| Compound | Symmetry | System | Functional | Remark | Result | observed |
|---|---|---|---|---|---|---|
| orthorhombic Ta₂CdO₆ | Imm2 | - | DFT-PBEsol | - | ΔE_f -2.5 eV per atom | - |
| cubic InAgTi | F4̄3m | - | SG4 | - | V/N 20 Å³/atom | - |
| D019 GaTi₃ | - | - | PBEsol+DMFT | - | largest persistent d-electron local moment in the paramagnet 0.177 μ_B; largest instantaneous d-shell magnetic moment 1.668 μ_B; ratio of the quasiparticle effective mass to the band mass 1.240 | - |
| MgRh5 | R32 | -1.2% biaxial strain in the (0001) plane | DFT (r2SCAN) | - | V/N 14 Å³/atom | - |
| rhombohedral Ga | R3̄m | - | DFT (r2SCAN) | - | V/N 22 Å³/atom | Ga (Cmcm): volume 18.68 Å³/atom (257 K, diffraction) |
| CsPbSe3 | P-1 | - | PET-MAD-S 1.6+D3(BJ) (machine-learned potential) | - | ΔE_f -0.7 eV per atom | - |
| rhombohedral B₅P₃Sb₂ | R3m | under biaxial strain of +1% in the (0001) plane | DFT (r2SCAN) | without LO-TO splitting | highest optical phonon frequency at Γ 789 1/cm | - |
| Na2InRhCl6 | R3 | - | mBEEF | - | maximum spin magnetic moment on a single atom 1.732 μ_B | - |
| half-Heusler CoMnTe | - | - | PBEsol+DMFT | - | largest persistent d-electron local moment in the paramagnet 3.622 μ_B; largest instantaneous d-shell magnetic moment 3.753 μ_B | - |
| rhombohedral GaHg₂Ag | R3m | - | DFT (r2SCAN) | - | ΔE_f 0.1 eV per atom | - |
| orthorhombic HfGe | Cmcm | - | vdW-DF-cx | - | DOS near E_F (about ±0.2 eV) 0.333 states/eV per atom | - |
| cubic RuSe₂ | Pa3̄ | - | DFT (r2SCAN) | - | polycrystalline longitudinal elastic wave velocity v_l 5.963 km s⁻¹; transverse sound velocity v_t of the polycrystalline aggregate 3.574 km s⁻¹; θ_D from elastic constants 451.4 K | - |